[HSE06] Mg2Al2Te2Se3 in P-3m1: computed Eg = 2.58 eV
[HSE06] Ca₃MoO₆ in R3, #146: computed Eg = 4.12 eV
[r2SCAN+U] AsMn₈O₃₃Sb₁₅ in Pm, #6: computed Eg = 1.58 eV
[r2SCAN+rVV10] lead fluoroberyllate in Pnma, #62: computed Eg = 5.69 eV
[HSE06] Ca₃H₂Na₂O₈P₂ in P2₁/c, #14: computed Eg = 5.67 eV
[HSE06] BeMgN₂Sr in P1̄, #2: computed Eg = 2.78 eV
[r2SCAN] Ge₂Mo₃Si₄ in Fmmm, #69: computed Eg = 0.00 eV
[DD-RSH-CAM with spin-orbit coupling] Be₄CdTe₅ in I4̄, #82: computed Eg = 2.78 eV
[r2SCAN+U] Cr₄O₉Sb₂ in C2/c, #15: computed Eg = 2.00 eV
[HSE06] Y4Mg3S9 in I41/amd: computed Eg = 2.97 eV
[HSE06] KMgNaSe₄Sn in P422, #89: computed Eg = 2.14 eV
[HSE06] CuLiO₂ in Cmcm, #63: computed Eg = 2.27 eV
[HSE06] Ba₅IrO₈ in P1̄, #2: computed Eg = 2.03 eV
[HSE06] Cu₂O₄Sr in Cmmm, #65: computed Eg = 2.49 eV
[HSE06] CaCd2Si2I6F8 in P-3: computed Eg = 3.79 eV
[r2SCAN] H₈K₂Zn₃ in P4bm, #100: computed Eg = 2.82 eV
[HSE06] Cu2TiO3 in P63/mmc: computed Eg = 3.75 eV
[HSE06] Cu3PSe4 in Pmn21: computed Eg = 1.07 eV [experimental value: band gap 1.35 eV (optical band gap)]
[HSE06] AlNb₃O₆ in P6₃22, #182: computed Eg = 2.03 eV
[r2SCAN] HfS₅Y₂ in C2/m, #12: computed Eg = 1.80 eV
[HSE06] S₅Tm₂Zr in Pnma, #62 (remark: 4f levels left out): computed Eg = 2.08 eV
[r2SCAN] As₂O₆Sr₃ in R3̄m, #166: computed Eg = 3.57 eV
[GW (G₀W₀@HSE06)] rock-salt tin monotelluride in Fm3̄m, #225, start: HSE06: computed Eg = 0.22 eV [experimental value: band gap 0.18 eV (NaCl type, 300 K)]
[HSE06] arsenic(V) sulfide in Fdd2, #43: computed Eg = 2.99 eV [experimental value: As2S5 (amorphous): optical gap 2.2 eV (optical absorption edge)]